zinc-blende SiGe in F-43m, +1% uniaxial strain along [111]; DFT-HSE06; calculated direct gap Eg,dir 2.447 eV
Sc3InN4 in P-43m, +1% (111) biaxial strain, out-of-plane dimension fixed; rev-vdW-DF2; calculated direct gap Eg,dir 2.056 eV
1T-hafnium(IV) sulfide in P-3m1, under +2.25% shear between [1-100] and [0001]; PBE+D3(BJ) (remark: doubtful); average electron effective mass 0.55 m_0
GaAlPAs in Pmm2; DFT-PBEsol (remark: without LO-TO splitting); ω_max(Γ) 422 cm-1
HfSi2N4 in Pm; DFT-PBE; calculated density 5.582 g/cm3; mean nearest-neighbor separation 1.797 angstrom; a-axis length 7.842 angstrom; cell parameter along the b axis 3.083 angstrom; unit cell dimension c 7.863 angstrom; conventional unit cell angle β 114.5 deg
PbSnSTe in P2/m; DFT-PBEsol; E − E(R3m ordering) 3.212 meV atom⁻¹
Hf2Ti2NbN5 in R3m; PET-OMat-S (machine-learned potential); E_form -1.61 eV atom⁻¹
HfV3O8 in Cmmm; WC; calculated bandgap energy 0.00 eV
RuPd2NiGe2 in P-4m2, +1% (001) biaxial strain, out-of-plane dimension fixed; DFT-PBE; N(E) within ~0.2 eV of EF 0.766 states/eV per atom
PdPt2Te3 in Cmc21; DFT-PBE (remark: doubtful); E_form -0.22 eV atom⁻¹
red copper oxide in Pn-3m; vdW-DF-C09 (remark: without LO-TO splitting); ω_max(Γ) 657 cm-1; vs observed: highest zone-centre phonon 605 cm⁻¹ (cuprite, single crystal, infrared reflectance with Kramers-Kronig transformation)
cubic strontium titanium trioxide, +1% strain applied along the [110] axis; rSCAN; calculated bandgap energy 2.17 eV; vs observed: unstrained SrTiO3 (cubic perovskite, Pm-3m): band gap 3.1 eV
Cu3Au-type Ni3Pt; vdW-DF-C09; N(E) within ~0.2 eV of EF 1.637 states/eV per atom; spin polarization near the Fermi level -64.87 %; Hill-averaged shear modulus GH 105.4 GPa; isotropic Young's modulus in the Voigt–Reuss–Hill (VRH) scheme 275.8 GPa; elastic modulus C11 319.6 GPa; elastic modulus C12 200.0 GPa
ReSeO6 in P6/mmm; DFT (LDA) (remark: doubtful); E_form -1.17 eV atom⁻¹
hafnium(IV) silicate in P21/c; HSE06@PBE; calculated direct gap Eg,dir 5.030 eV
α-aluminium trifluoride; WC (remark: doubtful); hole conductivity effective mass (directional harmonic mean) 3.166 m_0